First-principles data

orthorhombic Ga2Hf6Ir (Cmcm), neutral Ga vacancy (V(Ga)), gallium chemical potential at its upper limit by DFT (r2SCAN) => ΔEf 3.1 eV
CsCuTiSeS2 (P21) by r2SCAN+rVV10 => theoretical band-gap energy 1.4 eV
Tb2Ge2O7 (Fd-3m), F on O's site by the study of a defect in HSE06 (with r2SCAN's lattice and size correction) (remark: 4f levels left out) => donor level below the CBM (HSE06) 0.12 eV, HSE06 acceptor ionisation energy of the defect, measured from the top of the valence band 4.93 eV, min(ET − EV, EC − ET) for the deepest defect level in HSE06 0.12 eV
tetragonal Ag5Bi4S5Se4 (I4/mmm), (310) surface by r2SCAN+rVV10 => specific surface energy 0.6 J/m2
Hf3Ti2Ta7Au3 (Cmmm) by DFT (PBEsol) => mean atomic volume 18 Å^3/atom
tetragonal InRu3Sc4 (P4/mmm), (310) surface by DFT (r2SCAN) => specific surface energy 1.8 J/m2
monoclinic B2Na6O7 (Pc) by hybrid DFT (HSE06) => theoretical smallest direct gap 4.91 eV, volumetric mass density 2.47 g/cm³, decomposition energy (negative if stable) 54 meV atom⁻¹
triclinic S38Ta6TiV12W (P1) by DFT (r2SCAN) => mean atomic volume 19 Å^3/atom
orthorhombic AlMg3PSb2 (C2221) by hybrid DFT (HSE06) => theoretical smallest direct gap 1.24 eV, bandgap calculated with spin–orbit coupling (SOC) 1.03 eV
tetragonal AsAu5Cu (P4/mmm), (001) surface by RPBE (remark: relaxed again to a volume 9% larger than its try's) => ΔE_COOH* (RPBE) 0.20 eV, ΔE_HCOO* (RPBE) 0.18 eV, ΔE_COOH* − ΔE_HCOO* calculated with RPBE 0.02 eV
orthorhombic CaO4W (Pbcn) by DFT (r2SCAN) (remark: with most of the surface rearranged) => average surface energy of the equilibrium crystal shape 0.51 J/m2, fractional area of the dominant set of symmetry-equivalent faces on the Wulff polyhedron 64 %, flatness of the Wulff construction 1.16, equilibrium crystal shape (ECS) elongation 1.03, Wulff crystal sphericity 0.88, formation energy of a 5-nanometer particle -2.784 eV per atom
Nb2O5 (Pmmn), (211) surface by DFT (r2SCAN) => specific surface energy 0.8 J/m2
tetragonal Al5BaCu6 (I-42d) by DFT (r2SCAN) => magnetic moment 0.0 Bohr magnetons per atom
tetragonal Ge2Hf2NaNb2O (P4/nmm), (001) surface by DFT (PBEsol) => specific surface energy 0.5 J/m2
monoclinic Cl6Ga3Sb (P21) by r2SCAN+rVV10 => modulus of rigidity 6 GPa, modulus of elasticity 14 GPa
monoclinic SbSe5W3 (Cm) by r2SCAN+rVV10 => average surface energy of the equilibrium crystal shape 0.48 J/m2, fractional area of the dominant set of symmetry-equivalent faces on the Wulff polyhedron 66 %, flatness of the Wulff construction 4.33, equilibrium crystal shape (ECS) elongation 1.08, formation energy of a 5-nanometer particle -0.266 eV per atom
CaGe2O5 (Pbam) by HSE06 with spin-orbit coupling where it matters, at 300 K => density of states effective mass for electrons mde with the HSE06 hybrid functional 0.33 m₀
trigonal Na2S9Sc6 (P-31m) by DFT (r2SCAN) => modulus of rigidity 36 GPa, modulus of elasticity 89 GPa
SrCa4O4(O2) (I4/mmm), (112) surface by DFT (r2SCAN) => specific surface energy 0.8 J/m2
monoclinic AlGd2O10RbTa2 (P21/c) by r2SCAN+rVV10 => volumetric mass density 7.52 g/cm³, decomposition energy (negative if stable) 22 meV atom⁻¹, cohesive energy of the solid 7.01 eV per atom
hexagonal LaNi2 (P63/mmc), (0001) surface, treated as non-magnetic by DFT (r2SCAN) => specific surface energy 1.1 J/m2
La2SiSb (Cmcm), (010) surface by DFT (r2SCAN) => E_vac − EF 4.0 eV
triclinic O7Sn3Zn (P-1) by HSEsol => theoretical smallest direct gap 3.10 eV, bandgap calculated with spin–orbit coupling (SOC) 3.06 eV, volumetric mass density 6.94 g/cm³, decomposition energy (negative if stable) 50 meV atom⁻¹
orthorhombic LaN5TaTi3 (Pmmn) by DFT (PBEsol) => mean atomic volume 11 Å^3/atom
orthorhombic Cu3In4Ni8Sn4 (Amm2) by DFT (r2SCAN) => volumetric mass density 8.85 g/cm³, cohesive energy of the solid 3.87 eV per atom, electronic density of states at the Fermi level N(EF) 0.518 per eV per atom
monoclinic P6Pt4Sr (P21/c) by DFT (r2SCAN) => theoretical band-gap energy 0.0 eV
BiTaO4 (P-1) by hybrid DFT (HSE06) => theoretical smallest direct gap 4.27 eV, volumetric mass density 9.19 g/cm³, decomposition energy (negative if stable) 13 meV atom⁻¹; vs lab value: band gap = 3.06 eV (powder, UV-vis diffuse reflectance); BiTaO4 (phase not stated): density = 9.149 g/cm³ (from XRD lattice parameters)
monoclinic CoIr3Tc6 (P21/m) by DFT (r2SCAN) => largest site-resolved magnetic moment 1.16 μB, net magnetization 0.00 T, magnitude of the spin polarisation P at the Fermi energy 0.00 %, ferromagnetic stabilization energy relative to the lowest competing magnetic order -10 meV per magnetic atom
rock-salt ScN (Fm-3m), (100) surface by r2SCAN+rVV10 => VBM depth below vacuum 3.7 eV
LiAlCr2V2O8 (Imm2) by r2SCAN+U => mean atomic volume 10 Å^3/atom
tetragonal Al2Bi2KRu6Ti6 (P-4m2) by DFT (r2SCAN) => mean atomic volume 18 Å^3/atom
monoclinic Cs2F5OSb (Cm) by r2SCAN+rVV10 => formation enthalpy -2.7 eV per atom